With PET-OMAD-S (machine-learned potential), we obtain for Ti2WPd3Ge3 [Amm2] (remark: without LO-TO splitting) a maximum zone-center phonon frequency (no LO-TO splitting) of 275 cm-1.

With SevenNet-l3i5 (machine-learned potential), we obtain for HfPdCuGe2 [I-4m2] a lowest ω_opt(Γ) (< 0 if imaginary) of 63.43 cm-1.

Calculations on NaAgSe [Cmme] with HSE (remark: doubtful: it includes the strain energy of another functional's geometry) yield an E_f of -0.70 eV per atom.

With mBEEF, we obtain for C2I4S2 [P2_1/c] (remark: doubtful: it includes the strain energy of another functional's geometry) an E_f of 0.38 eV per atom.

With r²SCAN, we obtain for CoMnCr4Se8 [F-43m] (remark: not the ground state) a max. atomic spin moment ms of 4.343 μ_B.

Calculations on zinc-blende BeS [F-43m] (+2% biaxial strain in the (111) plane) with PBEsol on HSE06 bands+SOC yield an orientation-averaged electron mobility at room temperature of 402.2 cm²/(V s), an electron mobility at room temperature averaged over directions in the strained plane of 405.4 cm²/(V s), an electron mobility μ⊥ (perpendicular to the strained plane, T = 300 K) of 396.0 cm²/(V s), a hole mobility at room temperature averaged over x, y and z of 182.9 cm²/(V s), an average hole mobility in the strained plane at room temperature of 84.25 cm²/(V s) and a 300 K hole mobility in the direction normal to the strained plane of 380.3 cm²/(V s).

Calculations on Mn2Al [Fmmm] with HSE (remark: doubtful: a missing or small moment may come from starting with too little spin, or none) yield an electronic density of states near the Fermi level (within about 0.4 eV) of 0.665 states/eV per atom.

With GGA-PBEsol, we obtain for MgZn2S3 [P3m1] a volume per atom of 20.3 Å³/atom.

With GGA-PBEsol, we obtain for KRbSnCl6 [P3m1] an E_f of -1.52 eV per atom.

Calculations on Cs2Te [Pnma] with HSE yield a theoretical Eg of 2.56 eV. Measurements on it find a band gap of 3.3 eV.

With r²SCAN, we obtain for ferroelectric LiNbO3 (+1.2% shear, axes [0001] and [1-100]) an average distance from each atom to its closest neighbor of 1.908 Å, a shortest center-to-vertex distance in the Nb coordination polyhedron of 1.870 Å and a longest Nb–X distance (X = first-shell neighbor) of 2.160 Å.

Calculations on NaLiSc2Te4 [I-4] with r²SCAN (remark: doubtful) yield a reciprocal of the direction-averaged inverse hole effective mass of 2.794 mₑ.

Calculations on Ga2NP [R3m] (+2% [1-100] uniaxial strain, lateral dimensions fixed) with PET-MAD-S 1.6 (machine-learned potential) yield an E_strained − E_unstrained of 3.735 meV per atom and a uniaxial stress (tension positive) of 3.734 GPa.

Calculations on ordered Si0.5Ge0.5O2 [P1] ((100) in-plane biaxial strain of +1%) with GGA-PBEsol yield an E_strained − E_unstrained of 0.616 meV per atom and a half-trace of the in-plane stress tensor (compression negative) of 0.732 GPa.

Calculations on In2AlGaNSb3 [Pmm2] with DFT-LDA yield a volume per atom of 25.4 Å³/atom.

With vdW-DF-cx, we obtain for Pb2Sn3HgS6 [Cm] an electron band mass of 0.22 mₑ.

Calculations on Ta2VMnCo2 [C2/m] with WC yield an electronic density of states near the Fermi level (within about 0.2 eV) of 1.275 states/eV per atom, a spin polarization around the Fermi energy of -10.43 % and a max. atomic spin moment ms of 1.094 μ_B.

With r²SCAN, we obtain for Nb2W [I4/mmm] a mass density of 11.89 g/cm^3, an average distance from each atom to its closest neighbor of 2.790 Å, a lattice parameter along the a axis of 3.240 Å, a cell length c of 9.840 Å and a mean distance between the niobium site and the 14 closest atoms of 3.009 Å.

With MACE-MPA-0 (machine-learned potential), we obtain for SrCO3 [R3m] (+2% uniaxial strain along [1-100], other dimensions held) an E_strained − E_unstrained of 2.111 meV per atom and a uniaxial stress (tension positive) of 2.407 GPa.

Calculations on rhombohedral Bi ((11-20) in-plane biaxial strain of -1.6%) with r²SCAN yield a volume per atom of 35.9 Å³/atom. In experiments on unstrained Bi (R-3m), the volume is 35.39 Å³/atom (diffraction).

Calculations on Sr2FeO2F2 [I4/mmm] with GGA-PBEsol (remark: without LO-TO splitting) yield a maximum zone-center phonon frequency (no LO-TO splitting) of 480 cm-1.

With MS2, we obtain for BaMgSF2 [P4mm] a theoretical min. direct gap of 3.659 eV.

Calculations on LaCd2SnGe [I4mm] with AM05 yield an electronic density of states near the Fermi level (within about 0.2 eV) of 0.341 states/eV per atom.

With GGA-PBEsol, we obtain for AlBP2 [P-4m2] (at p = 4 GPa) (remark: without LO-TO splitting) a maximum zone-center phonon frequency (no LO-TO splitting) of 687 cm-1.

With r²SCAN, we obtain for Ga4In2N2SbAs3 [P1] a largest normal-mode wavenumber at the simulation cell's Brillouin-zone center of 600.0 cm-1 and an energy of mixing ΔE_mix (reference states: Ga2InNSb2 and Ga2InNAs2, both in space group Imm2) of 15.12 meV per atom.

Calculations on Nb5Mn [Cmmm] with r²SCAN yield a mass density of 8.583 g/cm^3, an average distance from each atom to its closest neighbor of 2.696 Å, a lattice parameter along the a axis of 4.647 Å, a b-axis length of 13.48 Å, a cell length c of 3.210 Å and a mean distance between the manganese site and the 8 closest atoms of 2.734 Å.

With r²SCAN, we obtain for Ca6Sn2O [Fm-3m] a lowest ω_opt(Γ) (< 0 if imaginary) of 33.18 cm-1.

With r²SCAN, we obtain for RuPt7 [Fm-3m] a lattice parameter along the a axis of 7.841 Å, a mass density of 20.20 g/cm^3 and an average distance from each atom to its closest neighbor of 2.772 Å.

With Stillinger-Weber (force field), we obtain for HgZnCdSe3 [Cc] (-1% uniaxial strain along [010]) (remark: without LO-TO splitting) a maximum zone-center phonon frequency (no LO-TO splitting) of 311 cm-1.

Calculations on CoBiS [Pmn21] (+2.25% biaxial strain in the (010) plane, other dimensions held) with SevenNet-l3i5 (machine-learned potential) yield an E_strained − E_unstrained of 13.30 meV per atom and a half-trace of the in-plane stress tensor (compression negative) of 4.758 GPa.

With HSE, we obtain for SrAuPtSi2 [I-4m2] an elastic stiffness c33 of 167.9 GPa, an elastic stiffness c44 of 61.52 GPa, a νH of 0.303, a polycrystalline longitudinal elastic wave velocity vl of 4.228 km/s, a S-wave velocity of the polycrystalline material of 2.249 km/s and a Debye temperature from elastic constants of 280.0 K.

Calculations on Co2NiAl [P4/mmm] (ε_[110] = -1%, uniaxial) with PBEsol+DMFT yield a long-time d-shell moment in the paramagnet (maximum over sites) of 0.824 μ_B, a largest instantaneous d-electron local moment of 1.577 μ_B and a ratio of the quasiparticle effective mass to the band mass of 2.256.